A15 V3Ga (Pm-3n) / rVV10 / V/N: 13.8 Å^3/atom
Pd7Cu (Fmmm) / PBEsol / V/N: 14.2 Å^3/atom
Pd5AuAgIn5 (Cm), -1% biaxial strain in the (100) plane / PET-OMAD-S (machine-learned potential) / V/N: 19.8 Å^3/atom
SbBi3 (Im-3m) / PBEsol / V/N: 32.3 Å^3/atom
Ga2AlP3 (Cm), Cm order with 50% unlike pairs / PET-OMat-S (machine-learned potential) / V/N: 20.9 Å^3/atom
CaRuO4 (I41/amd) / r²SCAN / V/N: 14.8 Å^3/atom
Sn2Ge5Se3Te4 (Cm), +3% biaxial strain in the (100) plane / r²SCAN / V/N: 30.0 Å^3/atom
LiRuNiGa (F-43m) / r²SCAN / V/N: 12.1 Å^3/atom
ZrTi2VC4 (C2/m), -2.4% biaxial strain in the (001) plane / PBEsol / V/N: 10.0 Å^3/atom
FeAu4Cu3 (Pmmm) / PET-OMat-S (machine-learned potential) / V/N: 15.0 Å^3/atom
Zn2Ge2PAs3 (P1), +2% uniaxial strain along [100] / CHGNet 0.3.0 (machine-learned potential) / V/N: 23.1 Å^3/atom
SnGe3C (Imm2) / r²SCAN / V/N: 18.7 Å^3/atom
AgZnGaSe3 (Cm), +1.5% uniaxial strain along [010] / MACE-MPA-0 (machine-learned potential) / V/N: 25.3 Å^3/atom
Ti4Co2AgIn4 (P2/m), -2.4% biaxial strain in the (001) plane / PBEsol / V/N: 16.6 Å^3/atom
Ca3Mg2Cu2As4 (P-3m1) / PBEsol / V/N: 20.9 Å^3/atom
Ga4Al3InAs6Sb2 (Cm) / PBEsol / V/N: 24.9 Å^3/atom
MgGa6Al (P4/mmm), at 7.5 GPa / r2SCAN+rVV10 / V/N: 15.7 Å^3/atom
PdCu2Cd2 (R-3m) / GAM / V/N: 17.1 Å^3/atom
Hf4TeSe3 (C2) / SCAN+rVV10 / V/N: 19.9 Å^3/atom
AlTaNi2 (P4/mmm) / r²SCAN / V/N: 12.9 Å^3/atom
L12 Ag3In, +3.6% uniaxial strain along [111] / PBEsol / V/N: 18.0 Å^3/atom [observed: unstrained Ag3In (Pm-3m): volume = 17.79 Å³/atom (diffraction)]
cubic BaZrO3 (Pm-3m), started as P4/mbm / BLYP / V/N: 15.6 Å^3/atom [observed: volume = 14.73 Å³/atom (diffraction)]
CoPd2 (Cmcm) / HSE06 / V/N: 14.5 Å^3/atom
Co4Pd5PtNi2 (P1), P1 order with 40% unlike pairs / PBEsol / V/N: 12.8 Å^3/atom
TaAg8 (I4/mmm) / PET-OMat-S (machine-learned potential) / V/N: 17.8 Å^3/atom
TlAu2Sb (P4/mmm) / r²SCAN / V/N: 24.0 Å^3/atom
TiMo3Se2Te6 (P3m1), -1% biaxial strain in the (0001) plane / r2SCAN+rVV10 / V/N: 24.6 Å^3/atom
Hg4ZnSe4Te (Imm2) / r²SCAN / V/N: 29.4 Å^3/atom
HfMnCoSn (F-43m) / BEEF-vdW / V/N: 15.3 Å^3/atom
Ca2Au5Al2 (P4/mmm), -1% biaxial strain in the (100) plane / PBEsol / V/N: 19.7 Å^3/atom
COS (R3m), at 1 GPa / r2SCAN+D3(BJ) / V/N: 18.7 Å^3/atom
CaMgPF (P4/nmm) / rev-vdW-DF2 / V/N: 17.8 Å^3/atom